DFT results

LDA gives Ag4 Au3 In5 (space group P3m1) (+1% biaxial strain in the (0001) plane) an electronic density of states near the Fermi level (within about 0.4 eV) of 0.351 states/eV per atom.

rigid-ion Morse (force field) gives SnGeSiO6 (space group P2) a lowest optical-branch frequency at the BZ center (negative for an imaginary mode) of -37.50 cm⁻¹.

PET-OMAD-S (machine-learned potential) gives As2 Hf1 Mg1 (space group R-3m) a bulk elastic modulus of 78 GPa.

PBEsol predicts that C1 N4 Ti4 V1 (space group Immm) (-0.5% biaxial strain in the (001) plane) has an electronic density of states near the Fermi level (within about 0.2 eV) of 0.441 states/eV per atom, an E_strain of 0.962 meV/atom and an average in-plane stress (tensile positive) of -3.259 GPa.

PBE+D3(BJ) predicts that 1T-PtSe2 (space group P-3m1) has a cell parameter a of 3.772 angstrom, a c-axis lattice parameter of 4.818 angstrom, a ρ_calc of 9.877 g/cm^3, an average nearest-neighbour interatomic distance of 2.526 angstrom, a minimum first-shell coordination distance d_min of Pt of 2.526 angstrom and a maximum distance from Pt to its first-shell neighbors of 2.526 angstrom. In experiments on PtSe2 (P-3m1), a = 3.728, c = 5.081 Å (1T) and the density is 9.53 g/cm³.

PBEsol gives Ge1 O6 Sc2 Zn1 (space group P-6m2) (on the lattice of Sc2ZnSiO6) an average nearest-neighbour interatomic distance of 1.907 angstrom.

r²SCAN predicts that Al2 N3 Ti1 (space group Cmcm) has an electronic density of states near the Fermi level (within about 0.4 eV) of 0.211 states/eV per atom.

HSE06 predicts that MoSeTe (space group P-6m2) (+1.5% biaxial strain in the (0001) plane, other dimensions held) has a computed band-gap energy of 0.82 eV.

PBEsol gives TaNbN2 (space group P-3m1) a cell parameter a of 2.944 angstrom, a c-axis lattice parameter of 11.29 angstrom, a ρ_calc of 11.83 g/cm^3 and an average nearest-neighbour interatomic distance of 2.194 angstrom.

PBEsol predicts that InAu7O4 (space group C2/m) (remark: doubtful) has a harmonic average of the effective mass of holes over crystal directions of 1.000 m₀.

LDA predicts that Cl1 Cs1 O3 (space group Pmn2_1) (+3% biaxial strain in the (100) plane) has a computed direct band gap of 4.620 eV.

r2SCAN+rVV10 gives N1 Nb1 Ta1 (space group P4/nmm) (remark: doubtful: it includes the strain energy of another functional's geometry) a ΔHf of -0.86 eV per atom.

HSEsol gives perovskite RbMnF3 (on the lattice of KMnF3) a computed band-gap energy of 5.33 eV.

PET-OMat-S (machine-learned potential) gives Ir9 Mo1 (space group P-6m2) a lowest optical-branch frequency at the BZ center (negative for an imaginary mode) of 31.13 cm⁻¹.

PBE predicts that Ba1 Hf2 O6 Sr1 (space group P4/mmm) (+0.5% uniaxial strain along [001]) has an E_strain of 0.275 meV/atom and a σ_uniaxial (tensile > 0) of 1.446 GPa.

GW (G0W0 from PBE) gives B1 N1 (space group P-6m2) a computed direct band gap of 5.909 eV. When B1 N1 (hexagonal layered, P63/mmc) is measured, the smallest direct gap is 6.36 eV (film, 300 K, photocurrent excitation spectroscopy).

LDA gives C5 Hf2 Si3 (space group P3m1) (remark: doubtful) a harmonic average of the effective mass of holes over crystal directions of 1.505 m₀.

PBEsol predicts that Br1 Fe1 P1 Rb1 (space group Cc) (+3% uniaxial strain along [001], other dimensions held) (remark: doubtful) has an average nearest-neighbour interatomic distance of 2.501 angstrom, a minimum first-shell coordination distance d_min of Rb of 3.442 angstrom and a maximum distance from Rb to its first-shell neighbors of 3.912 angstrom.

PBEsol gives Ca1 Hf2 O6 Sr1 (space group Fm-3m) an atomic volume of 13.6 A^3/atom.

PBEsol predicts that PbSi (space group F-43m) has an electronic density of states near the Fermi level (within about 0.2 eV) of 0.122 states/eV per atom.

LAK predicts that Ga1 In1 Sb3 Y1 (space group C2/m) has an electronic density of states near the Fermi level (within about 0.4 eV) of 0.453 states/eV per atom.

PBEsol predicts that Mg1 N2 Pb1 (space group R-3m) (remark: doubtful: the gap is so narrow that the bands may be inverted) has an electron effective mass m* of 0.08 m₀.

LDA (VWN) predicts that rhombohedral LaAlO3 (space group R-3c) (at 2 GPa) has a computed direct band gap of 3.959 eV. Experimentally, LaAlO3 (R-3c) at ambient pressure has a band gap of 5.6 eV (single crystal, optical measurement).

r2SCAN+D3(BJ) predicts that Al1 N4 Sc2 Y1 (space group I4/mmm) has an atomic volume of 11.5 A^3/atom.